hexagonal Cs2LiP (P6_3/mmc, No. 194) | r2SCAN+rVV10 | volume per atom: 36.1 Å3/atom
monoclinic NaCoMn2O6 (Cm, No. 8) | r2SCAN+U | volume per atom: 11.8 Å3/atom
triclinic GaTiF6 (P-1, No. 2) | r2SCAN+U | volume per atom: 12.5 Å3/atom
Tb2O3 (P6322) | r2SCAN | volume per atom: 15.5 Å3/atom [observed: Tb2O3 (C2/m): volume 14.19 Å³/atom (diffraction)]
trigonal Si4BC4S (P-3m1, No. 164) | r2SCAN+rVV10 | volume per atom: 11.1 Å3/atom
rocksalt SrO (Fm-3m, No. 225) | HSE06 | volume per atom: 17.1 Å3/atom [observed: volume 17.18 Å³/atom (diffraction)]
tetragonal Cr2PtAu (P4/mmm, No. 123) | PBE | volume per atom: 15.1 Å3/atom
triclinic FePtF5 (P-1, No. 2) | r2SCAN+U | volume per atom: 13.8 Å3/atom
tetragonal CoCr4O10 (P4_2/mnm, No. 136) | r2SCAN+U | volume per atom: 9.3 Å3/atom
hexagonal Cs2KZn3As3 (P6_3/mcm, No. 193) | r2SCAN+rVV10 | volume per atom: 28.9 Å3/atom
hexagonal Ho3Mg3CuGa2 (P-62m, No. 189) | r2SCAN | volume per atom: 21.6 Å3/atom
trigonal ScTiVMoC4 (P3m1, No. 156) | r2SCAN | volume per atom: 10.3 Å3/atom
monoclinic BaSrCaP2 (P2_1/m, No. 11) | r2SCANh | volume per atom: 32.6 Å3/atom
hexagonal Rb2Ni3Se4 (P6_3/mmc, No. 194) | PBE | volume per atom: 27.0 Å3/atom
orthorhombic MnPuF6 (Cmcm, No. 63) | r2SCAN+U | volume per atom: 20.7 Å3/atom
orthorhombic K2PtBr5 (Cmcm, No. 63) | r2SCAN+rVV10 | volume per atom: 32.0 Å3/atom
monoclinic TlFeS2 (C2/m, No. 12) | PBE | volume per atom: 24.8 Å3/atom [observed: volume 23.69 Å³/atom (diffraction)]
triclinic Cs4Ti2Si2S11 (P1, No. 1), no spin | r2SCAN+rVV10 | volume per atom: 30.0 Å3/atom
Li3RhSi (R3m) | r2SCAN+rVV10 | volume per atom: 13.3 Å3/atom
cubic Mg3Ni4Al8 (Fm-3m, No. 225) | PBEsol | volume per atom: 14.4 Å3/atom
Sr3I6Br2 (C2/m) | HSE06 | volume per atom: 64.0 Å3/atom
monoclinic CsSnCl3 | r2SCAN+rVV10 | volume per atom: 33.1 Å3/atom [observed: volume 34.30 Å³/atom (diffraction)]
monoclinic Cs2HfS3 (C2/m, No. 12), no spin | r2SCAN | volume per atom: 30.1 Å3/atom
triclinic BrCl (P1, No. 1) | r2SCAN+rVV10 | volume per atom: 30.5 Å3/atom